1. Bi1 Br2 I1 (space group C2/m): HSE06+D3 bulk modulus 9 GPa
2. CO2 (carbon dioxide) (space group R-3c): rev-vdW-DF2 energy of formation -1.37 eV/atom
3. ordered Mg0.75Zn0.25Ge2O5 (space group Pm): r2SCAN volume 10.1 Å³/atom
4. 51R-carborundum (space group R3m): PBEsol energy of formation -0.27 eV/atom; vs experiment: SiC (phase not stated): formation enthalpy = -65.3 kJ/mol, or -0.338 eV/atom (298 K, marked uncertain)
5. Re3FeCo4 (space group I4/mmm): LDA (remark: doubtful: it includes the strain energy of another functional's geometry) energy of formation -0.03 eV/atom
6. Al6 In1 P7 (space group R3m), +2% uniaxial deformation along [11-20]: HSE06 theoretical smallest direct gap 2.704 eV, energy relative to the unstrained cell 3.284 meV/atom, uniaxial stress, positive in tension 2.487 GPa
7. C10O10Tc2 (space group C2/c): rVV10 theoretical band gap 2.69 eV
8. NbAs (niobium monoarsenide) (space group I41md), -2.25% uniaxial deformation along [110]: PET-OMat-S (machine-learned potential) energy relative to the unstrained cell 9.035 meV/atom, uniaxial stress, positive in tension -7.162 GPa
9. Al3 Co1 Ti2 (space group R-3m): r2SCAN theoretical band gap 0.00 eV
10. In1 S3 Si1 (space group P-31m): DD-r2SCANH theoretical smallest direct gap 3.310 eV
11. Al4 Ti5 (space group P63/mcm), constrained to the Zr5Al4 lattice: PBEsol (remark: doubtful) net moment 0.07 μB/atom
12. ordered Sn0.5Ge0.5Se (space group Pmn21), under uniaxial strain of +1% in the [100] direction, other dimensions fixed: r2SCAN mean electron mass 0.32 m_e
13. Ga1 Se4 V1 (space group Pnc2): LDA (remark: doubtful: the average over energy may be far from the value at the Fermi level itself, and can even change the other way) density of states within about 0.4 eV of the Fermi level 0.568 states/eV per atom
14. Co1 Ni1 Si4 Ta2 (space group Pm): PBEsol density of states within about 0.2 eV of the Fermi level 0.333 states/eV per atom
15. Mn1 Nb1 O3 (space group R-3): PBEsol+DMFT theoretical band gap 0.00 eV
16. K2 Pd1 Te2 (space group Cmc21): HSE06 onset of strong absorption (10 per μm) 2.151 eV, refractive index at 589 nm 3.675, refractive index at 193 nm 1.609, extinction coefficient at 193 nm 1.341
17. S6 Si5 (space group C2/m), -0.8% uniaxial deformation along [100]: r2SCAN lattice constant a 6.182 Å, lattice constant b 10.75 Å, lattice constant c 6.257 Å, density 2.800 g/cm³, mean distance to the nearest neighbour 2.350 Å, shortest distance from Si to its first shell of neighbours 2.334 Å
18. Al1 C1 N2 Ti2 (space group I4mm), external pressure of 8 GPa: r2SCAN density 4.932 g/cm³, mean distance to the nearest neighbour 2.067 Å, mean distance from the Al site to its 6 nearest neighbours 2.074 Å
19. TiO2 (space group P63/mmc), at 2 GPa: r2SCANh theoretical band gap 4.74 eV; vs experiment: TiO2 (anatase, I41/amd) at ambient pressure: band gap = 3.2 eV
20. CuInO2 (copper indium oxide) (space group C2): PBEsol density 6.682 g/cm³, mean distance to the nearest neighbour 2.008 Å, lattice constant a 6.557 Å, lattice constant b 10.09 Å, lattice constant c 3.855 Å, β of the conventional cell 124.9 °
21. Cl4 F2 Sn1 Tl2 (space group C2/m): TM theoretical smallest direct gap 3.530 eV
22. Cu2 Hf1 Mn1 S4 (space group I-42m): HSE06 longest distance from Hf to its first shell of neighbours 2.405 Å
23. Ni7 Zn3 (space group C2/m), ferromagnetic order: r2SCAN (remark: doubtful) energy of formation -0.13 eV/atom
24. ZrNb2SiC4 (space group R3m): PET-OMat-S (machine-learned potential) lowest optical phonon at the zone centre (negative if imaginary) 46.86 cm⁻¹